Computed values

| crystal | symmetry | case | observed | method | remark | result |
|---|---|---|---|---|---|---|
| IrLa2O5 | #87 | 10 GPa | - | r²SCAN | - | volume per atom 13.9 A^3/atom |
| Ta4Sb2AsP | #164 | - | - | r²SCAN | - | volumetric mass density 11.50 g/cc; mean distance to the closest neighbouring atom 2.601 Å; lattice constant a 3.856 Å; lattice parameter c 12.04 Å; mean first-shell distance at the Ta site 2.632 Å |
| Y3Se2S2 | #12 | - | - | GGA-PBEsol | - | density of states N(E) averaged over approximately E_F ± 0.2 eV 0.347 states/eV per atom |
| ordered InTe0.5S0.5 | #46 | biaxially strained by -1.2% in the (001) plane | - | rev-vdW-DF2 | - | elastic strain energy 1.442 meV atom⁻¹; mean in-plane stress (negative in compression) -0.649 GPa |
| Ti3C2N | #71 | 9 GPa | - | AM05 | - | density of states N(E) averaged over approximately E_F ± 0.2 eV 0.256 states/eV per atom |
| ZnLaGe | #194 | - | - | SevenNet-l3i5 (machine-learned potential) | - | arithmetic mean of the Voigt and Reuss shear moduli 28.80 GPa; VRH Young's modulus 75.75 GPa; single-crystal elastic constant C11 122.1 GPa; single-crystal elastic constant C12 51.56 GPa; single-crystal elastic constant C13 50.46 GPa; single-crystal elastic constant C33 79.62 GPa |
| PrSCl | P4/nmm | - | - | r²SCAN | - | formation energy from the elements -2.56 eV atom⁻¹ |
| ordered Al0.5In0.5N | #11 | - | - | rev-vdW-DF2 | - | volume per atom 16.4 A^3/atom |
| ReNa2F6 | #164 | - | - | SevenNet-0+D3(BJ) (machine-learned potential) | doubtful: the cell is unstable against strain in DFT | bulk modulus K 47 GPa |
| Al5Cu6Ta | #65 | biaxially strained by +2.4% in the (001) plane | - | GGA-PBEsol | - | volume per atom 13.4 A^3/atom |
| RuGdGe2 | #11 | - | - | MACE-MPA-0 (machine-learned potential) | - | formation energy from the elements -0.62 eV atom⁻¹ |
| Ag2ZnGeSe2Te2 | C2 | - | - | GGA-PBEsol | - | formation energy from the elements -0.17 eV atom⁻¹ |
| ordered Zr0.5Ti0.5Se3 | #2 | lattice parameters set to ZrTiTe6 values | - | HISS | - | calculated VBM–CBM gap 1.91 eV |
| RhNiAl2 | Fm-3m | - | - | r²SCAN | - | lattice constant a 5.864 Å; volumetric mass density 7.100 g/cc; mean distance to the closest neighbouring atom 2.539 Å |
| Hf5Zr3N8 | P2/m | -1.5% biaxial strain in the (001) plane | - | GGA-PBEsol | - | volume per atom 11.3 A^3/atom |
| Al6Co5Pt | #65 | 4 GPa | - | SOGGA | - | net magnetization 0.11 μB per atom |
| Ti2SnPb3O9 | #6 | - | - | r²SCAN | - | volumetric mass density 8.307 g/cc; mean distance to the closest neighbouring atom 2.035 Å; lattice constant a 5.738 Å; cell parameter along the b axis 3.974 Å; lattice parameter c 8.941 Å; β angle of the conventional unit cell 106.1 deg |
| CdZn4Se2Te3 | C2/m | at 1.5 GPa | - | r²SCAN | - | density of states N(E) averaged over approximately E_F ± 0.2 eV 0.211 states/eV per atom |
| CsPbInBr5Cl | P1 | - | - | HSE | - | conduction-band effective mass 0.88 m_0 |
| UBi2O6 | P-3m1 | +3% biaxial strain in the (0001) plane, other dimensions held | - | r²SCAN | - | conduction-band effective mass 3.84 m_0 |
| AlZnCoBa | #160 | - | - | WC | - | density of states N(E) averaged over approximately E_F ± 0.2 eV 0.811 states/eV per atom; avg. Fermi velocity v_F 3.175 10⁵ m/s |
| ZrS3 | #11 | shear strain of +6.75% between the [001] and [010] directions | unstrained ZrS3 (P21/m): hole mass = 0.87 m_e (along b, nano-ARPES); unstrained ZrS3 (ZrSe3 type, P21/m): smallest direct gap = 2.57 eV (single crystal, E perpendicular to b, optical absorption) | HSE06+D3 | - | calculated direct band gap 2.010 eV; hole conductivity effective mass (directional harmonic mean) 0.783 m_0; elastic strain energy 3.029 meV atom⁻¹; τ_shear 0.643 GPa |
| Rb2SiH6 | #225 | - | - | GGA-PBEsol | - | single-crystal elastic constant C44 11.48 GPa; Poisson's ratio (Voigt–Reuss–Hill average) 0.266; speed of sound (longitudinal, polycrystalline) 3.584 km/s; v_t (polycrystal) 2.023 km/s; Debye temperature from elastic wave velocities 277.3 K |
| AlFeSrSe4 | #125 | 2 GPa | - | WC | - | net magnetization 0.64 μB per atom |